DFT results

Al3 Hf2 Pd1 (P6$_{3}$/mmc), tin on the aluminum site (Sn$_\text{Al}$), substituted fraction x = 1/18
functional: r²SCAN
a: 5.320 angstrom
cell length c: 8.336 angstrom
average distance from the dopant site to its 12 nearest neighbors: 2.904 angstrom
relative variation of the volume per atom: 1.046 %

Ca3Au8Sn3 (P-1), neutral O interstitial, 28-atom cell, from the pure elements
functional: r²SCAN
E$_{form}$: -2.32 eV

Au1 Pd1 V1 (C2/c)
functional: WC
density of states within about 0.4 eV of the Fermi energy: 0.799 states/eV per atom

CaSnP2O8 (C2/m)
functional: HSE06
a: 8.069 angstrom
lattice constant b: 5.271 angstrom
cell length c: 7.220 angstrom

Ga6 N1 Ti10 (P-31m)
functional: r²SCAN
a: 7.564 angstrom
cell length c: 5.259 angstrom

CsTlBr$_{4}$ (cesium tetrabromothallate) (P2$_{1}$2$_{1}$2$_{1}$)
functional: LDA
calculated largest spacing between adjacent energy levels near the Fermi level: 2.745 eV
calculated E$_{gap}$ (HOMO-LUMO): 1.787 eV

C3 N4 Si1 (Pm)
functional: vdW-DF3-opt1
directionally averaged hole effective mass (harmonic mean): 0.710 m_e

U2RuC2 (I4/mmm), B substituting for C, 1 in 10
functional: PBEsol
density of states within about 0.4 eV of the Fermi energy: 1.573 states/eV per atom
maximum atom-resolved spin moment: 0.000 μB

Bi1 K1 S1 Se1 (R3m)
functional: HSE06
volume per atom: 28.9 A^3/atom

Ca1 Mg2 S3 (P-3m1)
functional: PBEsol
θ$_{D}$^el: 516.5 K

ZnTa$_{2}$O$_{6}$ (zinc tantalate) (P4$_{2}$/mnm)
functional: HSE06
volume per atom: 11.5 A^3/atom
observed: ZnTa2O6 (Pbcn): volume = 11.32 Å³/atom (diffraction)

M-type gadolinium orthotantalate (C2/c), lutetium on the gadolinium site (Lu$_\text{Gd}$), substituted fraction x = 1/4
functional: PBEsol
substitutional energy: 0.11 eV

Al6 As5 P1 (C2)
functional: HSE06
a: 12.63 angstrom
lattice constant b: 5.646 angstrom
cell length c: 7.987 angstrom

RuO$_{2}$ (ruthenium oxide) (P4$_{2}$/mnm), silicon on the oxygen site (Si$_\text{O}$), substituted fraction x = 1/16
functional: r²SCAN
a: 4.590 angstrom
cell length c: 3.112 angstrom
average distance from the dopant site to its 3 nearest neighbors: 2.216 angstrom
relative variation of the volume per atom: 5.079 %

Ir2 Sn2 Zn1 (P-3m1), (10-11) slab, t$_{film}$ = 12.4 Å
functional: PET-MAD-S 1.6 (machine-learned potential)
surface energy per unit area: 1.22 J/m2

Ge2 Ir1 La1 Mg1 (I-4m2), (100) slab, t$_{film}$ = 10.4 Å
functional: HSE06
density of states within about 0.2 eV of the Fermi energy: 0.375 states/eV per atom